{"formula": "ZnMnSe2", "sg": "I-42d", "case": "temperature: 300", "xc": "hybrid DFT (HSE06)", "share of the heat-carrying phonons' scattering that is by four-phonon collisions at 300 K by the Boltzmann equation in HSE06 [%]": 16.3, "free path beyond which half of the heat is carried at 300 K by the Boltzmann equation in HSE06 [nm]": 162.7}
{"formula": "KAsP₂O₇", "sg": "P-1", "xc": "DFT (r2SCAN)", "shear modulus [GPa]": 20, "Young's modulus [GPa]": 50}
{"formula": "Ba₃Ir₂O₉ (0001)", "sg": "P6₃/mmc", "xc": "DFT (r2SCAN)", "surface energy [J/m2]": 0.34}
{"formula": "chalcopyrite ZnGeP₂", "sg": "I-42d", "xc": "hybrid DFT (HSE06)", "assured complexity factor of the electrons in HSE06": 4.2, "assured density-of-states mass of the electrons in HSE06 [mₑ]": 1.00, "least vertical distance from the electrons' band to the next, near its edge, in HSE06, up to 5 eV [eV]": 0.00, "mean mass of the heavier carrier in HSE06 [mₑ]": 0.43}
{"formula": "Cu₂CdTiSe₄ (010)", "sg": "Pmn2₁", "xc": "DFT (r2SCAN)", "ionization energy [eV]": 5.43}
{"formula": "ordered In₀.₅Al₀.₅P", "sg": "P-4m2", "case": "temperature: 300", "xc": "r²SCAN+rVV10", "lattice thermal conductivity along c at 300 K by the Boltzmann equation in r2SCAN [W/(m K)]": 29.19}
{"formula": "NaAg₂", "sg": "Fd-3m", "case": "spin-orbit: if heavy", "xc": "phonons alone in r²SCAN, at 300 K", "phonon-limited resistivity at 300 K in r2SCAN, with any correction for spin-orbit coupling [μΩ cm]": 6.07, "mean free path of electrons at 300 K in r2SCAN, with any correction for spin-orbit coupling [nm]": 23.5}
{"formula": "NaCaNb₂O₆", "sg": "Pmn2₁", "xc": "DFT (r2SCAN)", "net moment [μB/atom]": 0.00}
{"formula": "TiO₂", "sg": "C2/m", "measured": "TiO2 (phase not stated): cohesive energy 6.609 eV per atom (enthalpy of atomisation at 298.15 K); TiO2 (rutile, P42/mnm): density 4.26 g/cm³ (specific gravity)", "xc": "DFT (r2SCAN)", "density [g/cm³]": 3.42, "energy above competing phases [meV/atom]": 52, "cohesive energy [eV/atom]": 6.73}
{"formula": "LaSn3", "sg": "Cmcm", "measured": "LaSn3 (Pm-3m): Young's modulus 64 GPa (nanoindentation)", "xc": "DFT (r2SCAN)", "shear modulus [GPa]": 35, "Young's modulus [GPa]": 87}
{"formula": "GaCr₂Te₄", "sg": "Fd-3m", "xc": "DFT (r2SCAN)", "density [g/cm³]": 5.91, "energy above competing phases [meV/atom]": 28, "cohesive energy [eV/atom]": 3.13, "states at Fermi level [per eV per atom]": 0.30}
{"formula": "LiTa2N3", "sg": "P63/mcm", "case": "double counting: following, bands: r2scan, kelvin: 600, wavelength: 633", "xc": "r²SCAN+DMFT at 600 K with no U on the anions", "paramagnet's gap in DMFT's optics [eV]": 0.0, "reflectance at 633 nm by DMFT [%]": 29, "absorption coefficient at 633 nm by DMFT [per μm]": 8.7, "weight of the conductivity under 0.5 eV by DMFT, as a share of the bands' [%]": 99, "solar absorptance of a metal's flat surface by DMFT [%]": 69, "daylight transmittance of a 10 nm film by DMFT [%]": 51}
{"formula": "Y₂Co₂Al", "sg": "Immm", "xc": "DFT (r2SCAN)", "volume [Å³/atom]": 19.1}
{"formula": "Ge2N3H", "sg": "P-3", "case": "temperature: 300", "xc": "Boltzmann equation in r²SCAN", "mean width of the phonons, as a share of their frequency, in r2SCAN at 300 K [%]": 20.6}
{"formula": "ScZr₂", "sg": "P6/mmm", "xc": "DFT (PBEsol)", "bulk modulus [GPa]": 87}
{"formula": "chalcopyrite BeSiAs2", "sg": "I-42d", "xc": "DFT (r2SCAN)", "lattice thermal conductivity in its best direction at 300 K by the Boltzmann equation in r2SCAN [W/(m K)]": 124.72}
{"formula": "Cd₂GeSiAs₄", "sg": "I-4", "xc": "G0W0 with spin-orbit coupling", "theoretical band gap [eV]": 0.98}
{"formula": "ZnMo3Te2Se2", "sg": "P1", "xc": "r²SCANh", "energy of formation [eV/atom]": -0.47}
{"formula": "In₃O₄", "sg": "Fd-3m", "xc": "r²SCAN+rVV10", "contrast of the reflectance between polarisations at 555 nm [points]": 0}
{"formula": "Cr5O12", "sg": "R-3", "xc": "r²SCAN+U", "largest atomic moment [μB]": 2.28, "magnetisation [T]": 0.00, "lead of parallel spins over the best other order [meV per magnetic atom]": -16}
{"formula": "InSb₂S₄Cl", "sg": "C2/m", "xc": "hybrid DFT (HSE06)", "theoretical least direct gap [eV]": 1.94, "theoretical band gap with spin-orbit coupling [eV]": 1.85}
{"formula": "Li₃CrF₆", "sg": "P2₁/c", "xc": "r²SCAN+U", "volume [Å³/atom]": 9.6}
{"formula": "Mg₄VO₅", "sg": "R-3m", "case": "temperature: 300", "xc": "r²SCAN+U", "remark": "without scattering by spins", "mean lattice thermal conductivity with one isotope of each element at 300 K by the Boltzmann equation in r2SCAN+U [W/(m K)]": 26.19}
{"formula": "Sr₅Fe₄SO₁₄", "sg": "P1", "case": "temperature: 300", "xc": "Boltzmann equation in PET-OMat, on a structure that the potential relaxed and DFT didn't", "mean lattice thermal conductivity at 300 K by the Boltzmann equation in a learned potential [W/(m K)]": 0.94, "lattice thermal conductivity in its best direction at 300 K by the Boltzmann equation in a learned potential [W/(m K)]": 1.06, "lattice thermal conductivity in its worst direction at 300 K by the Boltzmann equation in a learned potential [W/(m K)]": 0.78, "ratio of the best direction's lattice thermal conductivity to the worst's at 300 K by the Boltzmann equation in a learned potential": 1.36, "mean lattice thermal conductivity with one isotope of each element at 300 K by the Boltzmann equation in a learned potential [W/(m K)]": 0.94, "mean width of the phonons, as a share of their frequency, at 300 K by the Boltzmann equation in a learned potential [%]": 7.53}
{"formula": "Fe6Si6H", "sg": "P3", "xc": "DFT (r2SCAN)", "bulk modulus [GPa]": 216}
{"formula": "Sr₃Ca₃HfSn₅O₁₈", "sg": "P2₁/m", "xc": "hybrid DFT (HSE06)", "theoretical band gap [eV]": 4.40}
{"formula": "AuSi₂P₃ (101)", "sg": "Imm2", "xc": "DFT (r2SCAN)", "surface energy [J/m2]": 0.83}
{"formula": "HfGe₂O₆", "sg": "P4₂/mnm", "case": "start: r²SCAN, carriers: holes", "xc": "G0W0@r²SCAN, with spin-orbit coupling where it matters, at 300 K", "density-of-states mass of the holes by G0W0 [mₑ]": 2.25}
{"formula": "Pb₅Cu₂Se₆", "sg": "Cm", "xc": "hybrid DFT (HSE06)", "energy of formation [eV/atom]": -0.50}
{"formula": "Ag₂CdGeS₄", "sg": "P-42m", "measured": "Ag2CdGeS4 (orthorhombic, Pna2_1, Pna21): band gap 2.32 eV", "xc": "hybrid DFT (HSE06)", "theoretical least direct gap [eV]": 1.73}
{"formula": "Fe₆Ge₁₆Si₃", "sg": "R-3m", "xc": "DFT (r2SCAN)", "shear modulus [GPa]": 53, "Young's modulus [GPa]": 131}
{"formula": "Fe2CoNi3Pt3", "sg": "C2", "xc": "DFT (r2SCAN)", "volume [Å³/atom]": 12.7}